Computed values

MACE-MPA-0 (machine-learned potential) gives InPtAu6 (I4/mmm) a shear modulus (VRH average) of 20.28 GPa, a Young's modulus E in the Hill approximation of 57.90 GPa, an elastic stiffness c11 of 154.2 GPa, an elastic stiffness c12 of 130.9 GPa, an elastic stiffness c13 of 120.3 GPa and an elastic stiffness c33 of 147.9 GPa.

BEEF-vdW predicts that 1T-PtS2 (remark: doubtful: it relaxed to a cell whose proportions differ from the given one's by over 8%) has a shear modulus (VRH average) of 19.08 GPa, a Young's modulus E in the Hill approximation of 47.59 GPa, an elastic stiffness c11 of 151.8 GPa, an elastic stiffness c12 of 42.54 GPa and an elastic stiffness c13 of 9.70 GPa.

PET-OMAD-S (machine-learned potential) predicts that alpha′-Ag3In (Pm-3m) has a shear modulus (VRH average) of 21.00 GPa, a Young's modulus E in the Hill approximation of 58.64 GPa, an elastic stiffness c11 of 108.6 GPa, an elastic stiffness c12 of 86.50 GPa, an elastic stiffness c44 of 32.20 GPa and a νH of 0.396. Measurements on Ag3In (alloy, P63/mmc) find a Young's modulus of 82.3 GPa (303 K, nanoindentation).

PET-OMat-S (machine-learned potential) predicts that Rb2HfCl4Br2 (C2/m) has a shear modulus (VRH average) of 2.08 GPa, a Young's modulus E in the Hill approximation of 5.66 GPa, a νH of 0.357, a polycrystalline longitudinal elastic wave velocity vl of 1.628 km s⁻¹, a S-wave velocity of the polycrystalline material of 0.768 km s⁻¹ and a Debye temperature ΘD from the average sound velocity of 79.45 K.